Computed values

According to PBEsol, RuCrP$_{2}$ (Pmc2$_{1}$) has a volume of 12 Å³/atom.
Experimentally, CaGeO3 (Pnma) has a volume of 10.32 Å³/atom (diffraction). According to PBEsol, CaGeO$_{3}$ (calcium metagermanate) (C2/c) has a volume of 13 Å³/atom.
At the MACE-MPA-0 (machine-learned potential) level, In$_{2}$Au$_{2}$Sn (P$\bar{3}$m1) shows a volume of 25 Å³/atom.
According to PET-MAD-S 1.6 (machine-learned potential), Ag$_{8}$Cu (P$\bar{1}$) has a volume of 17 Å³/atom.
At the PBEsol level, Ti$_{2}$SiN (R$\bar{3}$m) shows a volume of 12 Å³/atom.
At the PET-MAD-S 1.6+D3(BJ) (machine-learned potential) level, BiSbSe$_{3}$ (Cm) shows a volume of 28 Å³/atom.
When DyAu2In (Fm-3m) is measured, the volume is 20.40 Å³/atom (diffraction). According to SevenNet-l3i5 (machine-learned potential), DyAu2In (Fm-3m) has a volume of 21 Å³/atom.
At the CAM-B3LYP level, AgBiF4 (P4/mmm) shows a volume of 15 Å³/atom.
At the SOGGA level, Rb$_{3}$KGa$_{4}$H$_{4}$ (Pm) shows a volume of 23 Å³/atom.
According to HSE06, HCdOF (Pmn2$_{1}$) has a volume of 12 Å³/atom.
According to PBEsol, Mg$_{4}$ZnIn$_{5}$ (P$\bar{1}$) has a volume of 22 Å³/atom.
At the PBEsol level, Ta$_{4}$FeZn (P4/mcc) shows a volume of 16 Å³/atom.
At the MACE-MPA-0 (machine-learned potential) level, PtCu2Al (F-43m) shows a volume of 13 Å³/atom.
At the SevenNet-l3i5 (machine-learned potential) level, Ta$_{7}$Mo (Cmmm) shows a volume of 18 Å³/atom.
According to PBEsol, LuAu$_{3}$ (Pmmn) has a volume of 18 Å³/atom.
According to SevenNet-0 (machine-learned potential), CoCuAgAl$_{2}$ (Cmcm) has a volume of 14 Å³/atom.
According to r2SCAN0, Li$_{2}$CdSiSe$_{4}$ (I$\bar{4}$2m) has a volume of 24 Å³/atom.
At the PBEsol level, Mg4Sc5Rh (P4/mmm) shows a volume of 22 Å³/atom.
Experimentally, Ba2ZrO4 (I4/mmm) has a volume of 17.16 Å³/atom (diffraction). At the rigid-ion Morse (force field) level, Ruddlesden-Popper Ba$_{2}$ZrO$_{4}$ shows a volume of 17 Å³/atom.
According to PBEsol, Hf$_{3}$Rh$_{2}$PdGaAl$_{2}$ (Amm2) has a volume of 17 Å³/atom.
At the PET-OMat-S (machine-learned potential) level, Ta$_{3}$Nb$_{8}$ (C2/m) shows a volume of 18 Å³/atom.
According to PET-OMat-S (machine-learned potential), MgScS$_{2}$ (R$\bar{3}$m) has a volume of 18 Å³/atom.
Experiment gives YTaO4 (P2/c) a volume of 12.25 Å³/atom (diffraction). At the MACE-MPA-0+D3(BJ) (machine-learned potential) level, M-type yttrium tantalate shows a volume of 12 Å³/atom.
At the PBEsol level, ZrRe2 (P63/mmc) shows a volume of 17 Å³/atom.
At the r²SCAN level, Mg$_{3}$HgSe$_{4}$ (Cm) shows a volume of 27 Å³/atom.
According to SevenNet-l3i5 (machine-learned potential), Rb$_{2}$TeO$_{2}$F$_{4}$ (I4/m) has a volume of 21 Å³/atom.
At the r²SCAN level, Ru3CuAl6 (Amm2) shows a volume of 14 Å³/atom.
According to r²SCAN, IrRh$_{2}$Ni$_{5}$ (I4/mmm) has a volume of 12 Å³/atom.
According to r²SCAN, Li2Mg4Ni2Ag (Cm) has a volume of 16 Å³/atom.
At the HSE06 level, Cd$_{2}$SnSe$_{4}$ (I$\bar{4}$) shows a volume of 29 Å³/atom.
According to PBEsol, Mo$_{2}$CoNi$_{4}$Cu (P4/mmm) has a volume of 12 Å³/atom.
At the r2SCAN+SOC level, IrGaGe$_{2}$ (Cmcm) shows a volume of 17 Å³/atom.